{"formula": "Na6AuAgO4", "sg": "Cmmm", "xc": "GGA-PBE", "incompressibility [GPa]": 38}
{"formula": "Hf2Zr2C3N", "sg": "R-3m", "case": "neutral Zr vacancy, 32-atom cell, from the pure elements", "xc": "MS2", "remark": "doubtful: it includes the strain energy of another functional's geometry", "ΔE_f [eV]": 9.0}
{"formula": "HfNbAlC", "sg": "P-3m1", "case": "neutral Hf-on-Nb antisite, 32-atom cell", "xc": "AM05", "near-Fermi-level density of states (DOS, window half-width ≈ 0.4 eV) [states/eV per atom]": 0.350}
{"formula": "Pd", "sg": "Fm-3m", "case": "(001) surface, 13.8 Å film", "xc": "GGA-PBE", "surface energy [J m⁻²]": 1.5, "experimental value": "Pd (fcc, Fm-3m): mean surface energy 2.1 J/m²"}
{"formula": "ScInAlN3", "sg": "P3m1", "xc": "PET-MAD-S 1.6 (machine-learned potential)", "modulus of rigidity (Hill average) [GPa]": 134.1, "modulus of elasticity (Hill average) [GPa]": 333.6, "C11 [GPa]": 418.1, "C12 [GPa]": 138.9, "C13 [GPa]": 94.93, "C33 [GPa]": 461.4}
{"formula": "GaSc3B2N6", "sg": "Cm", "xc": "GGA-PBE", "average electronic part of the relative permittivity": 7.083, "zero-frequency electronic refractive index (directional average)": 2.661}
{"formula": "MnP-type IrSi", "sg": "Pnma", "case": "(100) surface, 16.7 Å film", "xc": "PW91", "work function φ [eV]": 5.0, "experimental value": "IrSi (Pnma): work function 5.08 eV (photoemission in UHV)"}
{"formula": "Ga2Al2P3Cl3", "case": "thin (100)-oriented layer, around 10 Å in thickness, indices relative to the ordered structure's axes", "xc": "LAK", "ionisation energy [eV]": 5.8}
{"formula": "karrooite (MgTi2O5)", "xc": "GGA-PBE", "remark": "doubtful: it includes the strain energy of another functional's geometry", "formation energy from the elements [eV/atom]": -3.0, "experimental value": "formation enthalpy -2509 kJ/mol (298 K, NIST-JANAF thermochemical tables)"}
{"formula": "GeSiO4", "sg": "Cmmm", "case": "(010) surface, 6.1 Å film", "xc": "r²SCAN", "electron affinity χ [eV]": 5.0}
{"formula": "BaEuO2", "sg": "P4/mmm", "xc": "PBE+D4+U", "maximum site-projected spin moment [μB]": 6.728}
{"formula": "fcc Cu", "case": "neutral lattice vacancy, 27-atom supercell, elemental reference states", "xc": "vdW-DF-cx", "remark": "doubtful: it includes the strain energy of another functional's geometry", "ΔE_f [eV]": 1.4, "experimental value": "Cu (fcc, Fm-3m): vacancy formation energy 1.28 eV"}
{"formula": "Rb3As5O9", "sg": "P31m", "case": "neutral O vacancy (2-fold site), 34-atom cell", "xc": "PBE+D4", "calculated largest energy gap near the Fermi level [eV]": 1.469, "calculated ε(lowest unoccupied) − ε(highest occupied) [eV]": 1.234}
{"formula": "NbWTe4", "sg": "Cm", "case": "sheet, 1 layer", "xc": "vdW-DF-cx", "work function φ [eV]": 5.1}
{"formula": "In2GaAl3P6", "sg": "Cm", "xc": "GGA-PBE", "remark": "doubtful", "electron band mass [m₀]": 0.33}
{"formula": "Cd4MgZn3Te8", "sg": "I-4m2", "xc": "RPBE", "mean atomic volume [A^3/atom]": 35}
{"formula": "Hf4Co7Ge6", "sg": "Im-3m", "case": "neutral vacancy on the Hf sublattice, 34-atom supercell, elemental reference states", "xc": "r²SCAN", "ΔE_f [eV]": 3.2}
{"formula": "rhombohedral Al4C3", "case": "(11-20)-oriented surface, film 8.3 angstroms in thickness", "xc": "GGA-PBEsol", "ionisation energy [eV]": 4.8}
{"formula": "CaMgF4", "sg": "Cmmm", "case": "(0 1 0)-oriented surface, film 14.3 angstroms in thickness", "xc": "LAK", "remark": "doubtful: it includes the strain energy of another functional's geometry", "surface energy [J m⁻²]": 0.7}
{"formula": "NdOI", "sg": "P4/nmm", "case": "ultrathin sheet, 1 layer thick", "xc": "PBE+D3(BJ)", "magnetic moment [μ_B/atom]": 1.0}
{"formula": "LuOF", "sg": "R-3m", "case": "(0001)-oriented surface, film 6.2 angstroms in thickness", "xc": "SevenNet-l3i5 (machine-learned potential)", "surface energy [J m⁻²]": 1.1}
{"formula": "CdHgTe2", "sg": "R3m", "xc": "PET-OMat-S+D3(BJ) (machine-learned potential)", "mean atomic volume [A^3/atom]": 35}
{"formula": "In5P4Sb", "sg": "I-4m2", "case": "substitutional Mg impurity at the In site (site 3 of 3), 10% Mg-doped", "xc": "GGA-PBE", "calculated ε(lowest unoccupied) − ε(highest occupied) [eV]": 0.000}
{"formula": "ZnO", "sg": "P4_2/mnm", "xc": "rigid-ion Morse (force field)", "mean atomic volume [A^3/atom]": 12, "experimental value": "ZnO (P63mc): volume 11.90 Å³/atom (293 K, diffraction)"}